DFT results

Q: What does PBE give for a two-dimensional (2D) nanosheet of titanium dichloride?
A: The mean distance to the closest neighbouring atom is 2.483 Å, the distance between the outermost atomic planes is 3.212 Å, the length of lattice vector a is 3.280 Å and the average nearest-neighbor distance at the 3-coordinate Cl site is 2.483 Å.

Task: estimate the PBEsol result for Y3Sc2InN6 [Cm] (-2.25% biaxial strain in the (010) plane).
Answer: length of lattice vector a 16.75 Å, lattice constant b 3.377 Å, lattice parameter c 5.659 Å, ρ_calc 6.113 g/cm^3, mean distance to the closest neighbouring atom 2.269 Å and minimum first-shell coordination distance d_min of In 2.295 Å

Task: estimate the r2SCAN result for ordered ZnS0.5Te0.5 [Cm, no. 8].
Answer: formation energy from the elements -0.70 eV atom⁻¹

Task: estimate the vdW-DF-cx result for 1T-platinum diselenide [P-3m1, no. 164].
Answer: elastic tensor component C13 41.62 GPa, elastic tensor component C33 45.74 GPa, elastic tensor component C44 33.11 GPa and Poisson's ratio (Voigt–Reuss–Hill average) 0.270
Experimentally, PtSe2 (layered, P-3m1) has a C33 of 31.8 GPa (film, low-frequency Raman and coherent phonon spectroscopy).

Q: What does r2SCAN0 give for ordered Hg0.5Zn0.5Te [P-4m2, no. 115]?
A: The calculated band gap is 1.84 eV.

Q: What does SevenNet-l3i5 (machine-learned potential) give for 3C-silicon carbide (at 6 GPa)?
A: The V/N is 10.2 Å3/atom.
In experiments on SiC (F-43m) at ambient pressure, the volume is 10.35 Å³/atom (diffraction).

Task: estimate the PET-OMat-S+D3(BJ) (machine-learned potential) result for Na4TeO5 [P-1, no. 2] (-3.6% biaxial strain in the (100) plane, other dimensions held).
Answer: strain-induced change in total energy 17.66 meV atom⁻¹ and mean in-plane stress σ∥ (positive = tensile) -7.071 GPa

Q: What does PBE give for TaW5CN5 [P3m1, no. 156] (on the lattice of TaNb5CN5)?
A: The density of states within about 0.4 eV of the Fermi energy is 0.518 states/eV per atom.

Task: estimate the PBEsol result for Pd2AuNiGe2 [P-6m2].
Answer: formation energy from the elements -0.18 eV atom⁻¹

Task: estimate the PBE0@PBE result for ordered Ge0.3Si0.7 [Cm, no. 8].
Answer: calculated band gap 1.68 eV
As measured, Ge0.3Si0.7 (alloy, amorphous) has an optical gap of 1.55 eV (film, hydrogenated (a-Si1-xGex:H), glow discharge).

Q: What does MACE-MPA-0 (machine-learned potential) give for RuCo2NiSi8 [R3m, no. 160]?
A: The min. optical phonon freq. at Γ (imag. as negative) is 67.56 1/cm.

Q: What does PBE+D3 give for tin(IV) sulfide [Fd-3m, no. 227]?
A: The V/N is 24.0 Å3/atom.